First-principles data

Task: estimate the SCAN result for Mn2Al3Si3O11(OH)3 in P21/m.
Answer: energy of formation -2.6 eV per atom

Q: What does rev-vdW-DF2 give for TlHgCl3 in Pnma?
A: The energy of formation is -0.9 eV per atom.

Q: What does RPBE give for fluorite O2Tb in Fm-3m (4f electrons treated as valence)?
A: The energy of formation is -2.8 eV per atom.
Measurements on it find a formation enthalpy of -971.5 kJ/mol (298 K).

Q: What does r2SCAN+D3 give for Br2Ti in P-3m1?
A: The energy of formation is -1.4 eV per atom.
Measurements on it find a formation enthalpy of -1.401 eV/atom (298.15 K).

Q: What does revPBE+D3 give for CuK2NbS4 in Fddd?
A: The energy of formation is -1.0 eV per atom.

Task: estimate the rVV10 result for hexagonal Na3Sb.
Answer: energy of formation -0.5 eV per atom
As measured, Na3Sb (P63/mmc) has a formation enthalpy of -219.5 kJ/mol (298 K).

Q: What does LAK give for spinel Cr2FeS4 in Fd-3m?
A: The energy of formation is -1.0 eV per atom.
Experimentally, it has a formation enthalpy of -488.4 kJ/mol (powder, 298.15 K, solid-state galvanic cell EMF).

Q: What does BEEF-vdW, with its ensemble's spread give for scheelite-type CaMoO4 in I41/a?
A: The energy of formation is -2.6 eV per atom.
When CaMoO4 (I41/a) is measured, the formation enthalpy is -372.3 kcal/mol (298 K).

Q: What does r2SCAN+rVV10, corrected for spin-orbit coupling give for zincblende AlSb?
A: The energy of formation is -0.2 eV per atom.
In the lab, it shows a formation enthalpy of -50.2 kJ/mol (zincblende, 300 K).

Q: What does r2SCAN give for monoclinic O49W18?
A: The energy of formation is -2.3 eV per atom.
Experimentally, O49W18 (P2/m) has a formation enthalpy of -13800 kJ/mol (monoclinic).

Q: What does RPBE give for pyrite-type MnSe2 in Pa-3?
A: The energy of formation is -0.3 eV per atom.
In experiments on it, the formation enthalpy is -180.5 kJ/mol (single crystal, 298.15 K, recalculated from 630-760 K with estimated heat capacity, emf).

Task: estimate the RPBE result for Ga3Rh in P42/mnm.
Answer: energy of formation -0.4 eV per atom
When it is measured, the formation enthalpy is -179 kJ/mol (by direct synthesis calorimetry).

Q: What does r2SCAN give for CeCu2Si2 in I4/mmm?
A: The energy of formation is -0.6 eV per atom.

Q: What does r2SCAN, corrected for spin-orbit coupling give for BaS5Sn2 in Pccn?
A: The energy of formation is -1.0 eV per atom.

Q: What does vdW-DF2 give for P2S6Sn2 in Pc?
A: The energy of formation is -0.4 eV per atom.

Q: What does HSE06+D3 give for Ba4Ru3O10 in Cmce?
A: The energy of formation is -2.1 eV per atom.

Task: estimate the revPBE result for Au2V in Cmcm.
Answer: energy of formation -0.1 eV per atom

Q: What does r2SCANh give for BKO2 in R-3c?
A: The energy of formation is -2.5 eV per atom.
Measurements on it find a formation enthalpy of -994.96 kJ/mol (298 K).

Task: estimate the r2SCAN+rVV10 result for BrOTi in Pmmn.
Answer: energy of formation -2.4 eV per atom

Task: estimate the LDA result for half-Heusler NiSbTi.
Answer: energy of formation -0.6 eV per atom

Q: What does optB88-vdW give for CsCuS3Zr in Cmcm?
A: The energy of formation is -1.4 eV per atom.

Q: What does rev-vdW-DF2 give for cubic Hf3N4 in I-43d?
A: The energy of formation is -1.8 eV per atom.

Q: What does BEEF-vdW give for I3Zr in Pmmn?
A: The energy of formation is -1.0 eV per atom.
In experiments on I3Zr (phase not stated), the formation enthalpy is -397.48 kJ/mol (298 K).

Task: estimate the RPBE result for TiAl3-type Pt3V.
Answer: energy of formation -0.5 eV per atom
In experiments on it, the formation enthalpy is -110 kJ/mol (direct synthesis calorimetry at 1473 K).